First-principles data

DFT (r2SCAN) run on Gd₁₀Lu₃Sc₃O₂₄ [P1̄, no. 2] finished: volume per atom = 14.6 A^3/atom
hybrid DFT (HSE06) run on Zn₂I₃F [Cmc2₁, no. 36] finished: formation energy from the elements = -1.14 eV/atom
DFT (r2SCAN) run on La₆Pd₁₆In₇ [Fm3̄m, no. 225], (110)-oriented surface finished: surface formation energy = 0.99 J/m^2
DFT (r2SCAN) run on ordered K₁.₇₅Li₀.₂₅Pb₂O₃ [P1, no. 1], V_Pb×, at the Pb-rich extreme finished: formation energy E_f = 2.78 eV
DFT (r2SCAN) run on Pd₅Hg₂Sn [P4/mmm, no. 123], (112)-oriented surface, slab: large finished: ΔE_H* (r2SCAN) = -0.59 eV, ΔE_S* (r2SCAN) = -0.99 eV, E_ads(H) − E_ads(S) (r2SCAN) = 0.40 eV
r2SCAN+rVV10 run on Ru₂VIn [Fm3̄m, no. 225], (100)-oriented surface finished: vacuum work function = 3.81 eV
DFT (r2SCAN) run on Pt₃InSn₅ [C2/m, no. 12] finished: mass per unit volume = 10.94 g cm⁻³, energy relative to the most stable decomposition products = 33 meV atom⁻¹, energy of cohesion = 4.43 eV/atom, density of states at the Fermi level = 0.22 per eV per atom
r2SCAN+U run on Ba₃CuV₄(PO₄)₈ [P1, no. 1] (remark: the magnetic order is undecided) finished: total magnetic moment per atom = 0.06 Bohr magnetons per atom
DFT (r2SCAN) run on V₁₅OsB₁₆ [Pmm2, no. 25] finished: shear modulus μ = 242 GPa, Young's modulus (Y) = 570 GPa
DFT (r2SCAN) run on Ni8OSe15 [Cm] finished: largest local moment = 1.26 μ_B
DFT (r2SCAN) run on LiSc12(NH)(NH2)5F30 [P1] finished: total magnetic moment per atom = 0.00 Bohr magnetons per atom
BEEF-vdW run on La₂O₂Te [I4/mmm, no. 139] finished: volume per atom = 22.9 A^3/atom; vs observed: volume = 22.13 Å³/atom (diffraction)
DFT (PBEsol) run on HfTaNbC₃ [Imm2, no. 44] finished: formation energy from the elements = -0.78 eV/atom
DFT (r2SCAN) run on InAlTe2 [I4/mcm], (310) surface finished: surface formation energy = 0.20 J/m^2
r2SCAN+U run on Ba₄Mn₃Ti(P₂O₇)₄ [P1, no. 1] finished: mass per unit volume = 4.16 g cm⁻³, energy relative to the most stable decomposition products = 27 meV atom⁻¹
r2SCAN+rVV10 run on PdHf₂Te₄ [P3m1, no. 156] finished: total magnetic moment per atom = 0.00 Bohr magnetons per atom
hybrid DFT (HSE06) run on NdCdAsO [P4/nmm, no. 129] (remark: 4f levels left out) finished: computed band gap = 1.68 eV
DFT (r2SCAN) run on AcB₆ [P6̄m2, no. 187] finished: volume per atom = 12.6 A^3/atom
DFT (PBEsol) run on Ta₂Te [P4/nmm, no. 129] finished: incompressibility = 66 GPa
DFT (r2SCAN) run on ThIr₂As [P2₁/c, no. 14] finished: volume per atom = 19.7 A^3/atom
DFT (r2SCAN) run on PaTi₃₀C₃₁ [R3̄, no. 148] finished: incompressibility = 257 GPa
r2SCAN+rVV10 run on ordered In₀.₆Ga₀.₄As [R3m, no. 160] finished: volume per atom = 25.9 A^3/atom
hybrid DFT (HSE06) run on Ac₄Ti₃O₁₂ [R3̄, no. 148] finished: computed band gap = 4.59 eV
the study of a defect (r2SCAN, against HSE06's band edges) run on La4O4TeF2 [I4/mmm], interstitial H finished: formation energy of the defect with the Fermi level at mid-gap, under growth conditions that favour it = 1.35 eV
hybrid DFT (HSE06) run on Li₂ZnSe₂ [Pmm2, no. 25] finished: computed direct band gap = 2.75 eV, computed E_gap with SO coupling = 2.62 eV
G0W0 from r2SCAN, with the vacuum from r2SCAN run on Mg₂ScO₂(BO₃) [P2/m, no. 10], (001)-oriented surface (remark: a learned potential puts a cut that couldn't be used 0.62 J/m² lower) finished: EA (G0W0, most stable surface) = 0.07 eV, G0W0 ionization potential of the most stable surface = 6.70 eV
hybrid DFT (HSE06) run on LuIn3O6 [R-3] finished: computed direct band gap = 3.41 eV, computed E_gap with SO coupling = 3.39 eV
RPBE run on MgPd2Pb2 [P-3m1], (0001) surface, slab: large (remark: relaxed again to a c axis 7% longer than its try's) finished: ΔE_H (RPBE) = 0.18 eV, adsorption energy of CO calculated with the RPBE functional = -0.32 eV, ΔE_H* − ΔE_CO* from RPBE = 0.50 eV
r2SCAN+D4 run on Li₃RhH(C₆H₃O₃N)(C₆H₄O₃N)₃·4H₂O [P1, no. 1] finished: total magnetic moment per atom = 0.00 Bohr magnetons per atom
r2SCAN+rVV10 run on Na₂CaCu₂GeSiSe₆ [P1, no. 1] finished: formation energy from the elements = -0.88 eV/atom
r2SCAN+rVV10 run on Te₂₄O₄₉ [P1, no. 1] finished: formation energy from the elements = -1.10 eV/atom
r2SCAN+rVV10 run on Ag₂HgGeTe₄ [P4̄2m, no. 111] finished: shear modulus μ = 11 GPa, Young's modulus (Y) = 32 GPa